Calculated properties

Crystal, Symmetry, Case, measured, Method, Result
In₂BaP₂, P2₁/m, -, "volume = 26.92 Å³/atom (90 K, diffraction)", r²SCAN+rVV10, average volume per atom 27.2 Å³/atom
Cd₅SeS₄, Cmc2₁, -, -, HSE06+D3, total magnetic moment per atom 0.00 μB/atom
Ti₂ZrHfP₂, I4mm, -, -, r2SCAN, elongation of the equilibrium morphology 1.12; flatness of the Wulff polyhedron 1; percentage area of the main crystallographic form in the equilibrium habit 48 %; surface energy weighted by Wulff facet area fractions 2.07 J m-2; formation energy at a particle size of 5 nm -0.976 eV/atom; equilibrium morphology sphericity 0.95
PbTe2, I4/mcm, (001) surface, -, r²SCAN+rVV10, WF 3.47 eV